{"formula": "3R-MoS₂", "case": "temperature: 300", "expt.": "MoS2 (phase not stated): thermal conductivity = 4.75 W/(m K) (along c, 298 K, bulk, approximate value)", "xc": "r2SCAN+D4", "lattice thermal conductivity along [001] at room temperature obtained by solving the BTE with r2SCAN force constants [W m⁻¹ K⁻¹]": 2.65}
{"formula": "ScGeSe", "sg": "P4/nmm", "xc": "DFT (PBEsol)", "bulk modulus K [GPa]": 85}
{"formula": "Sn2Se3", "sg": "R-3", "case": "(01-15) surface", "xc": "r2SCAN meta-GGA", "remark": "perhaps lowered by a distortion", "surface energy σ [J m⁻²]": 0.16}
{"formula": "Ag2ZnSnS4", "sg": "C2221", "xc": "HSE06 hybrid DFT", "computed E_gap [eV]": 1.78}
{"formula": "MnTiO3", "sg": "R3c", "expt.": "bulk modulus = 158 GPa (LiNbO3 structure (MnTiO3 II), isothermal)", "xc": "r2SCAN+U", "bulk modulus K [GPa]": 172}
{"formula": "Zn₄AlO₅", "sg": "No. 82", "xc": "r2SCAN meta-GGA", "reflectance difference between polarizations at 633 nm [points]": 2, "imaginary part of the interband dielectric function averaged over 800–2500 nm": 0.4, "average C_abs/V of a small sphere in water (λ = 700–1350 nm) [μm² per μm³]": 51.0, "average C_abs/V of a small sphere in water (λ = 400–700 nm) [μm² per μm³]": 2.4}
{"formula": "Cu₃Se₄", "sg": "No. 164", "case": "(011̄4) surface plane", "xc": "r2SCAN+rVV10", "remark": "perhaps lowered by a distortion", "surface energy σ [J m⁻²]": 0.21}
{"formula": "Cs₂AuIn₃Te₆", "sg": "No. 15", "xc": "HSE06 hybrid DFT", "computed E_gap [eV]": 1.70}
{"formula": "CsGe", "sg": "No. 218", "expt.": "volume = 39.77 Å³/atom (296 K, diffraction)", "xc": "r2SCAN meta-GGA", "cell volume per atom [Å³ per atom]": 40.7}
{"formula": "CoO₂", "sg": "No. 60", "case": "(1 1 1) surface plane", "xc": "r2SCAN meta-GGA", "E_vac − EF [eV]": 6.58}
{"formula": "Ta3Al2C", "sg": "P4132", "xc": "r2SCAN meta-GGA", "plasma frequency anisotropy ωp,mid/ωp,max along the principal axes": 1, "solar absorptance of a flat surface [%]": 45, "daylight transmittance at a film thickness of 200 nm [%]": 0.00, "plasmonic figure of merit −ε′/ε″ at 555 nm": 0.00, "555 nm reflectivity [%]": 53, "reflectance difference between polarizations at 555 nm [points]": 0}
{"formula": "AlZrTe", "sg": "No. 129", "xc": "r2SCAN+rVV10", "theoretical density [g/cm3]": 6.12, "energy relative to competing phases [meV/atom]": 137, "cohesive energy per atom [eV/atom]": 4.76, "density of states at the Fermi level [per eV per atom]": 0.44}
{"formula": "Zn₂InSbO₆", "sg": "No. 146", "case": "temperature: 300, bands: hse06, carriers: electrons, doping: 19", "xc": "perturbation theory (r2SCAN)", "ε∞ (AMSET input)": 4.3}
{"formula": "zinc-blende CoN", "xc": "r2SCAN+rVV10", "cell volume per atom [Å³ per atom]": 9.5}
{"formula": "TiWO₅", "sg": "No. 79", "xc": "r2SCAN+U", "formation energy per atom [eV/atom]": -2.62}
{"formula": "BaCaMgWN₄", "sg": "No. 2", "case": "temperature: 300", "xc": "Boltzmann equation in PET-OMat, on a structure that the potential relaxed and DFT didn't", "fractional contribution of the wave-like channel to κph at room temperature from the BTE using a machine-learning potential (MLP) [%]": 23.93, "relative contribution of four-phonon processes to the scattering of heat-carrying modes at room temperature, from the Boltzmann transport equation with a machine-learned potential [%]": 7.9, "Λ50 at room temperature (phonon BTE, MLIP) [nm]": 11.2, "κph(300 K) along a from Boltzmann transport with a machine-learned force field [W m⁻¹ K⁻¹]": 1.42, "κ_lat along the b axis at room temperature from the phonon Boltzmann equation with a machine-learned potential [W m⁻¹ K⁻¹]": 1.72, "c-axis lattice thermal conductivity at room temperature from the Boltzmann transport equation with a machine-learned potential [W m⁻¹ K⁻¹]": 1.68}